Simulation summary

Q: What does r2SCAN meta-GGA give for monoclinic Ba2SrPbSe4 in P2/m, monoclinic (+2.25% (001) biaxial strain, out-of-plane dimension fixed)?
A: The mean electronic relative permittivity is 5.893 and the long-wavelength refractive index (mean over directions) is 2.428.

Q: What does r2SCAN meta-GGA give for Sc2SbTe in R-3m (on the lattice of Sc2SbSe)?
A: The lowest optical phonon at the zone centre (negative if imaginary) is 140.9 cm⁻¹, the resistivity from phonons at 300 K (in the basal plane) is 17.31 μΩ cm, the resistivity from phonons at 300 K (along c) is 18.39 μΩ cm, the electron-phonon coupling constant λ is 0.263 and the electrons' mean free path at 300 K is 8.865 nm.

Q: What does r2SCAN meta-GGA give for LaPdIn2Si in Imm2?
A: The theoretical band gap is 0.0 eV.

Task: estimate the PET-OMAD-S (machine-learned potential) result for Y4AsTe3 in Cmmm.
Answer: volume 27 Å³/atom

Task: estimate the vdW-DF-cx result for orthorhombic Ca2VO3 in Immm, orthorhombic (+1.6% [010] uniaxial strain, lateral dimensions fixed).
Answer: largest spin moment on one atom 2.504 μB

Q: What does r2SCAN meta-GGA give for tetragonal BeHg3S4 in I-42m, tetragonal (+1% (001) biaxial strain, out-of-plane dimension fixed) (remark: doubtful: two programs disagree under PBEsol)?
A: The energy relative to the unstrained cell is 1.974 meV/atom.

Q: What does HISS give for Al3P2Sb in Cm (on the lattice of Ga3P2Sb)?
A: The theoretical smallest direct gap is 1.698 eV.

Q: What does PBEsol+D3(BJ) give for orthorhombic calcium trisulfide in Aea2, orthorhombic?
A: The formation energy is -1.2 eV/atom.

Q: What does SevenNet-0 (machine-learned potential) give for cubic VFeCoGa in F-43m, cubic ((001)-plane biaxial strain: -1.6%) (remark: without LO-TO splitting)?
A: The highest zone-center phonon frequency is 211 cm-1.

Q: What does MS-B86bl give for InGa3N4 in Amm2?
A: The theoretical smallest direct gap is 0.844 eV.
In the lab, In0.25Ga0.75N (alloy, wurtzite, P63mc) shows a band gap of 2.71 eV (film, spectroscopic ellipsometry).

Q: What does mBEEF give for MgZr2O5 in Cmcm (remark: doubtful)?
A: The hole mass (harmonic mean over directions) is 1.296 m_e.

Task: estimate the PET-MAD-S 1.6 (machine-learned potential) result for Pd9MgZn2 in P-3m1.
Answer: bulk modulus 140 GPa